First-principles data

* GeSe, sheet, +1.5% uniaxial strain along a shortest lattice vector: hybrid DFT (HSE06) calculated direct gap Eg,dir 1.272 eV
* rhombohedral AsIn2P (space group R3m): LAK calculated Eg 0.64 eV
* rhombohedral Ge2SiSn (space group R3m), -1.6% uniaxial strain along [0001]: revTPSS average volume per atom 24.8 Å³/atom
* spinel LiO4Ti2 (space group Fd-3m), -1.5% biaxial strain in the (001) plane: DFT-PBEsol calculated Eg 0.00 eV
* trigonal Ag4Au3In5 (space group P3m1), +1% biaxial strain in the (0001) plane: optB88-vdW electronic DOS in a window of about ±0.4 eV centered on the Fermi energy 0.343 states/eV per atom
* argutite (GeO2): rigid-ion Morse (force field) average volume per atom 9.4 Å³/atom; vs measured: volume = 9.20 Å³/atom (diffraction)
* orthorhombic MoSe8TaW2 (space group Pmm2), +2% biaxial strain in the (010) plane, other dimensions held: PBE+D3(BJ) E(ε) − E(0) 10.84 meV atom⁻¹, avg. in-plane stress (+ = tension) 4.201 GPa
* monoclinic MoS2Se2W (space group Pm), -0.5% biaxial strain in the (001) plane: GFN1-xTB (tight binding) hole eff. mass (directional harmonic avg.) 1.024 m_e, E(ε) − E(0) 0.557 meV atom⁻¹, avg. in-plane stress (+ = tension) -0.983 GPa